MnRhCoGe (space group F-43m), +2% uniaxial strain along [111], other dimensions held by AM05 => total magnetic moment per atom 1.25 Bohr magnetons per atom; vs observed: MnRhCoGe (LiMgPdSn-type (Y-type) cubic Heusler, F-43m): saturation moment per atom 1.225 μB (5 K, vibrating sample magnetometry up to 50 kOe)